Computed values

Gd6C2O5 (C2/m)
functional: GGA-PBE
maximum local magnetic moment: 6.84 μ_B
spontaneous magnetization: 0.75 T
magnitude of the spin polarization at the Fermi level: 100 %
magnetic energy difference ΔE = E$_{other}$ − E$_{FM}$ (lowest-energy other order): -4 meV per magnetic atom

cubic Cu$_{5}$U (F$\bar{4}$3m)
functional: GGA-PBE
maximum local magnetic moment: 1.87 μ_B
spontaneous magnetization: 0.00 T
magnitude of the spin polarization at the Fermi level: 0.0 %
magnetic energy difference ΔE = E$_{other}$ − E$_{FM}$ (lowest-energy other order): -47 meV per magnetic atom
experiment: ordered moment = 0.9 μB (for U, 4.2 K, neutron powder diffraction)

orthorhombic InCoY$_{6}$Si (Immm)
functional: r²SCAN
maximum local magnetic moment: 0.92 μ_B
spontaneous magnetization: 0.00 T
magnitude of the spin polarization at the Fermi level: 0.0 %
magnetic energy difference ΔE = E$_{other}$ − E$_{FM}$ (lowest-energy other order): -8 meV per magnetic atom

monoclinic FeLiCsS$_{2}$ (C2/m)
functional: r²SCAN
maximum local magnetic moment: 3.17 μ_B
spontaneous magnetization: 0.00 T
magnetic energy difference ΔE = E$_{other}$ − E$_{FM}$ (lowest-energy other order): -21 meV per magnetic atom

triclinic FeKI$_{4}$ (P$\bar{1}$)
functional: r2SCAN+rVV10
maximum local magnetic moment: 3.70 μ_B
spontaneous magnetization: 0.00 T
magnetic energy difference ΔE = E$_{other}$ − E$_{FM}$ (lowest-energy other order): -19 meV per magnetic atom

tetragonal Yb$_{2}$Ba$_{3}$O$_{5}$Te (P4/mmm)
functional: r²SCAN
maximum local magnetic moment: 0.91 μ_B
spontaneous magnetization: 0.00 T
magnetic energy difference ΔE = E$_{other}$ − E$_{FM}$ (lowest-energy other order): -1 meV per magnetic atom

monoclinic OsOF$_{3}$ (Cc)
functional: r2SCAN+rVV10
maximum local magnetic moment: 0.88 μ_B
spontaneous magnetization: 0.00 T
magnetic energy difference ΔE = E$_{other}$ − E$_{FM}$ (lowest-energy other order): -170 meV per magnetic atom

orthorhombic CuBaB$_{2}$O$_{5}$ (Pmmm)
functional: r²SCAN
maximum local magnetic moment: 0.62 μ_B
spontaneous magnetization: 0.00 T
magnetic energy difference ΔE = E$_{other}$ − E$_{FM}$ (lowest-energy other order): -19 meV per magnetic atom

triclinic Mn$_{4}$Li$_{5}$O$_{10}$ (P1)
functional: r2SCAN+U
remark: the magnetic order is undecided
maximum local magnetic moment: 3.25 μ_B
spontaneous magnetization: 0.91 T
magnetic energy difference ΔE = E$_{other}$ − E$_{FM}$ (lowest-energy other order): 0.0 meV per magnetic atom

monoclinic CrRbI$_{3}$ (C2/c)
functional: r2SCAN+rVV10
maximum local magnetic moment: 3.67 μ_B
spontaneous magnetization: 0.00 T
magnetic energy difference ΔE = E$_{other}$ − E$_{FM}$ (lowest-energy other order): -11 meV per magnetic atom

trigonal MnO$_{2}$ (P$\bar{3}$)
functional: r2SCAN+U
remark: the magnetic order is undecided
maximum local magnetic moment: 2.86 μ_B
spontaneous magnetization: 1.19 T
magnetic energy difference ΔE = E$_{other}$ − E$_{FM}$ (lowest-energy other order): 0.3 meV per magnetic atom
experiment: MnO2 (rutile, P42/mnm): ordered moment = 2.34 μB (for Mn, neutron scattering)

tetragonal Pt$_{2}$NiFe (P4/mmm)
functional: r²SCAN
maximum local magnetic moment: 3.48 μ_B
spontaneous magnetization: 1.11 T
magnitude of the spin polarization at the Fermi level: 52 %